Calculated properties

Crystal; Symmetry; System; Functional; Volume [Å³ per atom]; observed
Mg3Cd3SeTe5; P3m1; -; DFT (r2SCAN); 33.3; -
PbSnS2; R-3m; -; PET-OMat-S (machine-learned potential); 26.0; -
InGaP2; P3m1; +3% uniaxial strain along [11-20]; DFT-PBEsol; 23.1; -
tetragonal Ru2Ge3; -; +1.5% (001) biaxial strain; SevenNet-0 (machine-learned potential); 15.9; unstrained Ru2Ge3 (P-4c2): volume = 14.76 Å³/atom (diffraction)